First-principles data

InAlN2 (Pmn21)
functional: SevenNet-l3i5 (machine-learned potential)
remark: without LO-TO splitting
highest optical phonon frequency at Γ: 692 cm⁻¹

Y4AsO4Cl (P2/m), -0.5% uniaxial strain along [010]
functional: MACE-MPA-0+D3(BJ) (machine-learned potential)
strain energy per atom: 0.151 meV per atom
σ_uniaxial (tensile > 0): -0.576 GPa

MgZnIn4O8 (F-43m)
functional: PBE+D3(BJ)
remark: doubtful
directionally averaged hole effective mass (harmonic mean): 1.674 m0

Pb4SSe3 (Pmm2), started as Pmm2
functional: GFN1-xTB (tight binding)
remark: without LO-TO splitting
highest optical phonon frequency at Γ: 234 cm⁻¹

Al2Cu2Ag2Au3 (P3m1)
functional: GGA-PBE
N(E) within ~0.2 eV of E_F: 0.278 states/eV per atom

Pb6SeS2Te3 (P31m)
functional: GGA-PBEsol
heat of formation: -0.3 eV per atom

MnFePtPd (P4mm), on the lattice of MnFePtNi
functional: GGA-PBEsol
magnetic moment: 1.7 Bohr magnetons per atom

Cd3ZnSe4 (Cmmm)
functional: GGA-PBEsol
volume per atom: 22 Å^3/atom

Pb2SbVO6 (Amm2), +2% uniaxial strain along [010]
functional: PBE+U
remark: doubtful: the cells may be in different spin or electronic states, so their differences needn't come from the stated change
magnetic moment: 0.2 Bohr magnetons per atom

Ga8CoLu2 (P4/mmm)
functional: GGA-PBE
heat of formation: -0.5 eV per atom

SbBr3 (C2/m), -2.4% uniaxial strain along [100], other dimensions held
functional: PBE+D3(BJ)
average nearest-neighbor distance: 2.819 Å
minimum first-shell distance around Sb: 2.816 Å
first-shell Sb bond distance (max.): 2.828 Å

Al2Co3Mn3N2 (Pmmm)
functional: GGA-PBEsol
heat of formation: -0.4 eV per atom

ordered Sn1.5Ge0.5SiN4 (Pm), at 2 GPa
functional: LDA
calculated smallest valence-to-conduction band gap at the same k-point: 1.310 eV

Ga3AlAs4 (P3m1), +0.5% biaxial strain in the (0001) plane
functional: PBE0@PBE
calculated smallest valence-to-conduction band gap at the same k-point: 1.994 eV
lab value: Ga0.75Al0.25As (alloy, F-43m): band gap 1.81 eV (film, 300 K, direct, reflectivity)

MoSTe, free-standing 2D crystal, on the lattice of HfSTe
functional: LDA
remark: doubtful
N(E) within ~0.2 eV of E_F: 0.596 states/eV per atom

beta-quartz SiO2
functional: GLLB-SC
m_e*: 0.56 m0
lab value: SiO2 (amorphous): electron mass 0.5 m_e (film, tunnelling effective mass, thermally grown thin oxide, Fowler-Nordheim tunnelling)

ScLuO2I2 (P4mm)
functional: SevenNet-l3i5+D3(BJ) (machine-learned potential)
remark: without LO-TO splitting
highest optical phonon frequency at Γ: 527 cm⁻¹

WN (P6_3/mmc)
functional: LDA
volume per atom: 10 Å^3/atom
lab value: WN (P-6m2): volume 10.23 Å³/atom (diffraction)

WInO3 (Pm-3m)
functional: GGA-PBEsol
lowest optical phonon frequency at Γ (imaginary shown as negative): 98.70 cm⁻¹

InCs2SbBr6 (Fm-3m), -1% biaxial strain in the (111) plane
functional: PET-OMat-S (machine-learned potential)
volume per atom: 42 Å^3/atom

TiO2 (P3_221), +0.8% biaxial strain in the (0001) plane
functional: rev-vdW-DF2
strain energy per atom: 9.945 meV per atom
average in-plane normal stress (+ tensile, − compressive): 1.373 GPa

ordered MoS1.25Se0.75 (Pm)
functional: PBE+D3(BJ)
unit-cell parameter a: 5.529 Å
cell length b: 3.196 Å
cell length c: 12.36 Å
calculated density: 5.938 g/cm^3
average nearest-neighbor distance: 2.428 Å
angle β between the conventional lattice vectors a and c: 90.48 degrees

SnSSe (P2_1/m)
functional: PBE+D3(BJ)
calculated smallest valence-to-conduction band gap at the same k-point: 0.886 eV

Ni3PtSiGe3 (Pm)
functional: SCAN
N(E) within ~0.2 eV of E_F: 0.334 states/eV per atom

In5PAs4 (R3m), +1.12% shear strain between [11-20] and [1-100]
functional: r²SCAN
calculated smallest valence-to-conduction band gap at the same k-point: 0.236 eV

InZn2AgSe4 (I-42m)
functional: PET-OMAD-S (machine-learned potential)
shear modulus (VRH average): 21.29 GPa
VRH Young's modulus: 56.87 GPa
elastic modulus C11: 74.29 GPa
elastic modulus C12: 48.73 GPa
elastic modulus C13: 48.96 GPa
elastic modulus C33: 76.46 GPa

1T-HfSe2, -0.8% biaxial strain in the (0001) plane
functional: PBE+D3(BJ)
calculated bandgap energy: 0.2 eV
lab value: unstrained HfSe2 (P-3m1): band gap 1.1 eV

ordered In0.5Ga0.5S, free-standing 2D crystal, on the lattice of InGaSe2
functional: r²SCAN
remark: doubtful
electron affinity χ: 4.8 eV

PdTe2 (P-3m1), -3% biaxial strain in the (0001) plane
functional: PET-OMAD-S (machine-learned potential)
strain energy per atom: 14.02 meV per atom
average in-plane normal stress (+ tensile, − compressive): -2.400 GPa

ordered Sn0.125Si0.875C (Cm), +1.5% shear strain between [001] and [010]
functional: LDA
m_e*: 0.35 m0

ordered Cd0.75Zn0.25Se0.5Te0.5 (P3m1)
functional: Stillinger-Weber (force field)
elastic modulus C44: 21.98 GPa
Hill-averaged Poisson ratio: 0.289
polycrystalline longitudinal sound velocity: 3.765 km s⁻¹
shear sound speed (polycrystalline): 2.049 km s⁻¹
elastic Debye temperature θ_D: 220.7 K

CsGeBrI2 (Cm)
functional: GGA-PBE
volume per atom: 45 Å^3/atom